{"compound": "In2HfF8", "space_group": "#12", "method": "GW (G₀W₀@r2SCAN)", "calculated smallest direct gap [eV]": 6.363}
{"compound": "AlKSTe", "space_group": "#24", "method": "PET-OMat-S (machine-learned potential)", "lowest optical phonon at the zone centre (negative if imaginary) [cm⁻¹]": 50.83}
{"compound": "MnHf2", "space_group": "#139", "method": "LAK", "formation energy [eV per atom]": 0.21}
{"compound": "tetragonal scheelite BiVO4", "space_group": "I41/a", "system": "+1.6% biaxial strain in the (001) plane, other dimensions held", "method": "WC", "hole mass (harmonic mean over directions) [m_e]": 1.208}
{"compound": "y-yttrium disilicate", "system": "(001) in-plane biaxial strain of +2%", "method": "PET-OMat-S+D3(BJ) (machine-learned potential)", "volume [Å³ per atom]": 13.2, "measured": "unstrained Y2Si2O7 (P21/m): volume 12.79 Å³/atom (diffraction)"}
{"compound": "SnRaCl6", "space_group": "#148", "method": "PET-MAD-S 1.6+D3(BJ) (machine-learned potential)", "elastic constant C44 [GPa]": 13.18, "Poisson's ratio (Hill average)": 0.281, "longitudinal speed of sound in a polycrystal [km/s]": 3.058, "transverse speed of sound in a polycrystal [km/s]": 1.687, "elastic Debye temperature [K]": 187.0}
{"compound": "TiTaHfCo6Si6", "space_group": "#42", "system": "pressure: 15 GPa", "method": "PBEsol", "volume [Å³ per atom]": 11.8}
{"compound": "NpAlGa", "space_group": "P6/mmm", "system": "+3.6% biaxial strain in the (0001) plane, other dimensions held", "method": "PBEsol", "net magnetic moment [μB per atom]": 1.26}
{"compound": "KSeO4", "space_group": "#2", "method": "LDA", "calculated smallest direct gap [eV]": 3.078}
{"compound": "NbLiSe3", "space_group": "#148", "method": "vdW-DF-C09", "volume [Å³ per atom]": 22.2}
{"compound": "Mn8CrVHf6", "space_group": "#139", "system": "same cell size and shape as Ti6VCrMn8", "method": "r2SCAN", "remark": "doubtful", "density of states within about 0.4 eV of the Fermi level [states/eV per atom]": 0.706, "spin polarisation near the Fermi level [%]": -43.81, "shear modulus (Hill average) [GPa]": 108.4, "Young's modulus (Hill average) [GPa]": 287.4, "elastic constant C11 [GPa]": 414.8, "elastic constant C12 [GPa]": 228.4}
{"compound": "ordered SnSe0.5Te0.5", "space_group": "#8", "method": "HSE06", "calculated band gap [eV]": 0.70}
{"compound": "Al2Mg3O6", "space_group": "#160", "method": "LAK", "remark": "doubtful: it includes the strain energy of another functional's geometry", "formation energy [eV per atom]": -3.05}
{"compound": "TiNi4Si3", "space_group": "#35", "method": "MACE-MPA-0 (machine-learned potential)", "lowest optical phonon at the zone centre (negative if imaginary) [cm⁻¹]": 68.16}
{"compound": "SnAl7Ir2Ba2", "space_group": "#10", "method": "PBEsol", "lowest optical phonon at the zone centre (negative if imaginary) [cm⁻¹]": 34.70}
{"compound": "Nb3Ti3Ge4", "space_group": "#38", "system": "(001) in-plane biaxial strain of +1%", "method": "PBEsol", "volume [Å³ per atom]": 16.1}
{"compound": "ordered In0.5Ga0.5As0.25Sb0.75", "space_group": "#166", "method": "PBEsol", "bulk modulus [GPa]": 63}
{"compound": "Zr2PtIr3Si4", "space_group": "P-4m2", "method": "vdW-DF2", "volume [Å³ per atom]": 17.1}
{"compound": "ZrTi4Se10", "space_group": "P-3m1", "system": "at 2 GPa", "method": "GFN1-xTB (tight binding)", "remark": "doubtful: it relaxed to a cell whose proportions differ from the given one's by over 8%", "density of states within about 0.4 eV of the Fermi level [states/eV per atom]": 1.720}
{"compound": "ReMnSr2O6", "space_group": "#225", "system": "pressure: 8 GPa", "method": "AM05", "remark": "doubtful", "net magnetic moment [μB per atom]": 0.13, "measured": "ReMnSr2O6 (double perovskite, P21/c) at ambient pressure: saturation moment per atom 0.28 μB (4.2 K, at 5 T)"}
{"compound": "C4H10N4O2", "space_group": "#2", "method": "r2SCAN0", "calculated smallest direct gap [eV]": 7.520}
{"compound": "Al2Pt4MnV", "space_group": "#99", "system": "shear strain of +1.5% between the [100] and [001] directions", "method": "PBEsol", "net magnetic moment [μB per atom]": 0.00}
{"compound": "PdAl2", "space_group": "Fm-3m", "system": "at 8 GPa", "method": "r2SCAN", "lattice constant a [Å]": 5.788, "density [g/cm³]": 5.493, "mean distance to the nearest neighbour [Å]": 2.506, "shortest distance from Al to its first shell of neighbours [Å]": 2.506, "longest distance from Al to its first shell of neighbours [Å]": 2.506, "change in volume [%]": -5.682}
{"compound": "Ta8Si", "space_group": "#139", "method": "HSE06", "density of states within about 0.2 eV of the Fermi level [states/eV per atom]": 0.609}
{"compound": "AgAuN2O6", "space_group": "P2", "system": "at 4 GPa", "method": "LDA", "remark": "doubtful", "hole mass (harmonic mean over directions) [m_e]": 2.513}
{"compound": "MgNi7", "space_group": "#225", "method": "MACE-MPA-0 (machine-learned potential)", "bulk modulus [GPa]": 161}
{"compound": "PbGeSi4N8", "space_group": "#82", "method": "RS-DDH", "calculated smallest direct gap [eV]": 3.727}
{"compound": "nitrogen (N)", "space_group": "#71", "system": "pressure: 1.5 GPa", "method": "vdW-DF-cx", "volume [Å³ per atom]": 17.4}
{"compound": "Hf2SnSe6", "space_group": "C2/m", "method": "rev-vdW-DF2", "remark": "doubtful: the gap is so narrow that the bands may be inverted", "hole mass (harmonic mean over directions) [m_e]": 0.306}
{"compound": "NbVB2", "space_group": "P-1", "method": "rVV10", "density of states within about 0.4 eV of the Fermi level [states/eV per atom]": 0.311}
{"compound": "silver bismuth sulfide (AgBiS2)", "space_group": "#99", "method": "PBEsol", "volume [Å³ per atom]": 22.1, "measured": "AgBiS2 (P-3m1): volume 22.79 Å³/atom (diffraction)"}
{"compound": "Pt2Li7", "space_group": "#162", "method": "LDA", "lowest optical phonon at the zone centre (negative if imaginary) [cm⁻¹]": 79.83}